Simulation summary

DFT-PBEsol predicts that ScGaAlN3 in Imm2 (-1.5% uniaxial strain along [010]) has a volume of 9.7 Å³/atom.

DFT-HSE06 predicts that tetragonal Rb2Ca2SbBi in P4mm has a bulk modulus of 18 GPa.

mBEEF gives orthorhombic KH2SI in Pmma a volume of 31.6 Å³/atom.

PET-OMat-S (machine-learned potential) gives tetragonal HfPb2SiO8 in I-4m2 a volume of 13.3 Å³/atom.

HSE03 predicts that monoclinic ordered Hf0.5Zr0.5TaSi in Cm has a density of states within about 0.2 eV of the Fermi level of 0.474 states/eV per atom.

DFT-PBEsol predicts that rhombohedral Ga4InAl2N7 in R3m (remark: doubtful) has a hole mass (harmonic mean over directions) of 0.818 m_e.

SevenNet-l3i5 (machine-learned potential) predicts that tetragonal NaKSeO4 in I-4 has an elastic constant C44 of 3.68 GPa, a Poisson's ratio (Hill average) of 0.392, a longitudinal speed of sound in a polycrystal of 3.668 km/s, a transverse speed of sound in a polycrystal of 1.547 km/s and an elastic Debye temperature of 187.7 K.

r2SCAN+rVV10+SOC gives orthorhombic ordered In0.5Ga0.5P0.5Sb0.5 in Pmn21 (using the InGaAsSb cell parameters) a density of states within about 0.2 eV of the Fermi level of 0.015 states/eV per atom.

r2SCAN+rVV10 predicts that monoclinic CaFeOSe in P21 has a volume of 18.5 Å³/atom.

DFT-r2SCAN predicts that rhombohedral ordered Hg0.25Zn0.75Se0.5Te0.5 in R3m has a lowest optical phonon at the zone centre (negative if imaginary) of 19.59 cm⁻¹.

DFT-r2SCAN predicts that triclinic NaGaGeSe3S in P1 has a static permittivity of 8.3.

DFT-PBEsol predicts that LuCu4Au in F-43m has an energy of formation of -0.35 eV/atom.

DFT-HSE06 gives tetragonal IrPd2Zn in I4/mmm a density of states within about 0.2 eV of the Fermi level of 0.719 states/eV per atom and a mean Fermi velocity of 3.036 10⁵ m/s.

DFT-r2SCAN gives Na2InPS4 in I-42m a computed smallest direct gap of 2.650 eV.

PBEsol+DMFT gives trigonal LaMnBiO6 in P312 (remark: not the ground state) a largest lasting moment of a d shell in the paramagnet of 2.949 μB and a largest instantaneous moment of a d shell of 3.158 μB.

DFT (LDA) predicts that GaAl3N3As in Cm has a density of states within about 0.2 eV of the Fermi level of 0.086 states/eV per atom.

DFT-PBEsol predicts that monoclinic Pb6S5 in C2/m (remark: without LO-TO splitting) has a top optical phonon of 229 cm-1.

When unstrained SrCu2SiS4 (trigonal) is measured, the band gap is 3.04 eV. SOGGA predicts that tetragonal SrCu2SiS4 in I-42m (+1.2% biaxial strain parallel to (001)) has a computed band gap of 1.07 eV.

DFT-HSE06 predicts that monoclinic CaFeOS in P21 (-2.4% biaxial strain parallel to (100)) has a lattice constant a of 3.837 Å, a lattice constant b of 5.627 Å, a lattice constant c of 6.675 Å, a density of 3.447 g/cm³, a mean distance to the nearest neighbour of 2.129 Å and a shortest distance from Ca to its first shell of neighbours of 2.294 Å.

DFT-r2SCAN predicts that tetragonal Sr4Sb2O in I4mm has a lowest optical phonon at the zone centre (negative if imaginary) of 56.41 cm⁻¹, a mean electronic relative permittivity of 7.155 and a long-wavelength refractive index (mean over directions) of 2.675.

DFT-r2SCAN gives Sr2Au2NiO2Se2 in I4/mmm (remark: doubtful) a largest spin moment on one atom of 1.447 μB.

DFT-HSE06 gives monoclinic Sn5SiP6 in Cm (remark: doubtful: it includes the strain energy of another functional's geometry) an energy of formation of 0.03 eV/atom.

SCAN gives rhombohedral Cu3TaS3Te in R3m (under +3.38% shear between [0001] and [1-100]) a computed band gap of 1.68 eV.

DFT-HSE06 gives Cs2HfI6 in Fm-3m a lowest optical phonon at the zone centre (negative if imaginary) of 10.27 cm⁻¹.

DFT-r2SCAN gives orthorhombic ordered Hg0.75Zn0.25Te in Amm2 (remark: without LO-TO splitting) a top optical phonon of 158 cm-1.

DFT-PBEsol gives Cu4Zn2Sn2Se7S in P1 (at 4.5 GPa) (remark: without LO-TO splitting) a top optical phonon of 338 cm-1.

DFT-HSE06 predicts that ScHfMo4 in F-43m has a computed band gap of 0.00 eV.

DFT-r2SCAN predicts that LaTa2Ru3 in P4/mmm has a volume of 17.9 Å³/atom.

LDA+SOC predicts that orthorhombic ordered SrSe0.25S0.75 in Cmmm has a hole mass (harmonic mean over directions) of 0.477 m_e, a shear modulus (Hill average) of 35.50 GPa, a Young's modulus (Hill average) of 87.96 GPa, a highest zone-centre vibration of the computed cell of 239.4 cm⁻¹, a Poisson's ratio (Hill average) of 0.239 and a longitudinal speed of sound in a polycrystal of 5.008 km/s.

In experiments on V2O3 (R-3c), the volume is 9.91 Å³/atom (diffraction). PET-OMat-S (machine-learned potential) predicts that karelianite (V2O3) has a volume of 10.7 Å³/atom.

MACE-MPA-0 (machine-learned potential) gives monoclinic ordered Cd0.2Mg0.6Zn0.2S0.2Te0.8 in Cm a bulk modulus of 40 GPa.

DSH predicts that trigonal SrBiAsO6 in P312 (-2.4% biaxial strain parallel to (0001)) has a computed smallest direct gap of 5.483 eV.